Simulation summary

crystal & symmetry & case & observed & theory & remark & theoretical smallest valence-to-conduction band gap at the same k-point [eV] \\
\hline
ZrBaSi$_2$O$_7$ & Imma, #74 & - & - & HSE06@PBE & - & 4.092 \\
Mg$_3$S$_2$Te & P3m1, #156 & - & - & r2SCAN meta-GGA & - & 1.938 \\
SnHfO$_4$ & Pmma, #51 & -4.5% biaxial strain in (100), no Poisson relaxation & - & PBEsol0 & - & 5.986 \\
Pb$_3$Se$_2$Te & C2/m, #12 & -1% (001) biaxial strain & - & RPBE & - & 0.350 \\
WMoTeSe3 & P1 & - & - & rVV10 & doubtful: it relaxed to a cell whose proportions differ from the given one's by over 8% & 1.009 \\
cubic tricesium antimonide & - & - & Cs3Sb (alloy, Fd-3m): band gap = 1.6 eV (300 K) & r2SCAN meta-GGA & - & 1.499 \\
ZnCd$_3$S$_3$Se & Pm, #6 & +1.5% uniaxial strain parallel to [010] & - & HSE06 hybrid DFT & - & 2.226 \\
Ag$_2$S (disilver sulfide) & Cmcm, #63 & -1.6% (001) biaxial strain & unstrained Ag2S (P21/c): band gap = 1.0 eV (diffuse reflectance spectroscopy) & DFT (PBEsol) & - & 1.032 \\